Calculated properties

According to PBEsol+D3(BJ), a sheet of epsilon-InSe (P-6m2) (1 layer) has a computed electronic band gap of 1.6 eV. In the lab, InSe (P-6m2) shows an optical gap of 1.9 eV (film, 2 layers, 300 K, photoluminescence). At the optB86b-vdW level, Pt3SSe5 (No. 8) shows a computed electronic band gap of 0.0 eV. At the PBE level, Ru3Ni (Pmmm) shows a computed electronic band gap of 0.0 eV. According to HSE06, thortveitite-type In2Ge2O7 (110) (slab thickness = 5.3 Å) has a computed electronic band gap of 3.2 eV. Experimentally, bulk In2Ge2O7 (C2/m) has a band gap of 4.43 eV.